Q: What does rSCAN give for Mn<sub>3</sub>Ir in Pm-3m?
A: The mean density of states in a window of roughly ±0.2 eV centred on E<sub>F</sub> is 0.989 states/eV per atom, the mean magnitude of the group velocity on the Fermi surface is 2.935 10⁵ m/s, the spin polarization near E<sub>F</sub> is -29.63 % and the largest single-site spin moment (m<sub>max</sub>) is 3.792 μB.
Measurements on Mn3Ir (Pm-3m) find an ordered moment of 2.6 μB (L12 (AuCu3 type), for Mn).

Task: estimate the MS0 result for Co<sub>2</sub>PtGeSi<sub>2</sub> in P4/mmm (fixed Co<sub>2</sub>NiGeSi<sub>2</sub> cell).
Answer: mean density of states in a window of roughly ±0.2 eV centred on E<sub>F</sub> 0.690 states/eV per atom

Task: estimate the hybrid DFT (HSE06) result for HfNbS3Te in P3m1 (+1.5% uniaxial strain along [1-100], other dimensions held).
Answer: mean density of states in a window of roughly ±0.2 eV centred on E<sub>F</sub> 0.318 states/eV per atom

Task: estimate the v2-sregTM result for YTiPt<sub>6</sub> in P4/mmm ([110], [001] shear strain component = +3.38%).
Answer: mean density of states in a window of roughly ±0.2 eV centred on E<sub>F</sub> 0.473 states/eV per atom

Task: estimate the DFT-PBEsol result for LiYbCd in P-6m2 (-4.5% uniaxial strain along [11-20]).
Answer: mean density of states in a window of roughly ±0.2 eV centred on E<sub>F</sub> 0.704 states/eV per atom and uniaxial tensile stress (negative in compression) -1.506 GPa

Task: estimate the DFT-PBEsol result for stannite-type Cu<sub>2</sub>CoGeSe<sub>4</sub> (remark: not the ground state).
Answer: mean density of states in a window of roughly ±0.2 eV centred on E<sub>F</sub> 0.554 states/eV per atom, spin polarization near E<sub>F</sub> -42.03 % and largest single-site spin moment (m<sub>max</sub>) 1.757 μB

Q: What does rVV10 give for MnCo<sub>3</sub> in P-6m2 (remark: doubtful)?
A: The mean density of states in a window of roughly ±0.2 eV centred on E<sub>F</sub> is 1.379 states/eV per atom, the mean magnitude of the group velocity on the Fermi surface is 2.630 10⁵ m/s, the spin polarization near E<sub>F</sub> is 1.24 %, the Hill-averaged shear modulus G<sub>H</sub> is 114.6 GPa, the E<sub>VRH</sub> is 291.5 GPa and the C<sub>11</sub> is 378.9 GPa.

Q: What does r2SCAN+rVV10+SOC give for MgIr2Si2 in Pmmn?
A: The mean density of states in a window of roughly ±0.2 eV centred on E<sub>F</sub> is 0.291 states/eV per atom.

Task: estimate the rev-vdW-DF2 result for ZrSnS<sub>4</sub> in C2/m (fixed ZrTiS<sub>4</sub> cell).
Answer: mean density of states in a window of roughly ±0.2 eV centred on E<sub>F</sub> 0.096 states/eV per atom, Hill-averaged shear modulus G<sub>H</sub> 28.37 GPa, E<sub>VRH</sub> 73.37 GPa and Voigt-Reuss-Hill Poisson ratio ν<sub>VRH</sub> 0.293

Task: estimate the DFT (r2SCAN) result for CaScAu<sub>2</sub>Ge<sub>2</sub> in P-3m1.
Answer: mean density of states in a window of roughly ±0.2 eV centred on E<sub>F</sub> 0.437 states/eV per atom

Task: estimate the HISS result for Pd2Si in P-62m (-3% biaxial strain in the (11-20) plane).
Answer: mean density of states in a window of roughly ±0.2 eV centred on E<sub>F</sub> 0.149 states/eV per atom, strain energy 14.20 meV per atom and average in-plane normal stress (+ tensile, − compressive) -5.654 GPa

Q: What does HSE03 give for NbW<sub>5</sub>Mo in Fmm2 (biaxially strained by -1% in the (010) plane)?
A: The mean density of states in a window of roughly ±0.2 eV centred on E<sub>F</sub> is 0.345 states/eV per atom.

Task: estimate the DFT (LDA) result for Co<sub>3</sub>Pt<sub>2</sub>Si<sub>5</sub> in C2/m.
Answer: mean density of states in a window of roughly ±0.2 eV centred on E<sub>F</sub> 0.451 states/eV per atom

Q: What does SCAN give for Ti<sub>5</sub>RuFe<sub>4</sub> in P4/mmm?
A: The mean density of states in a window of roughly ±0.2 eV centred on E<sub>F</sub> is 0.188 states/eV per atom.

Task: estimate the optB88-vdW result for WRu4NiAl2 in R-3m.
Answer: mean density of states in a window of roughly ±0.2 eV centred on E<sub>F</sub> 0.701 states/eV per atom

Q: What does PBEsol+SOC give for cubic CePd2In in Fm-3m?
A: The mean density of states in a window of roughly ±0.2 eV centred on E<sub>F</sub> is 1.777 states/eV per atom, the largest single-site spin moment (m<sub>max</sub>) is 0.336 μB and the magnitude of the largest atomic orbital magnetic moment is 0.322 μB.
Measurements on CePd2In (P63/mmc) find an ordered moment of 0.11 μB (for Ce, In NMR and NQR in the antiferromagnetic state).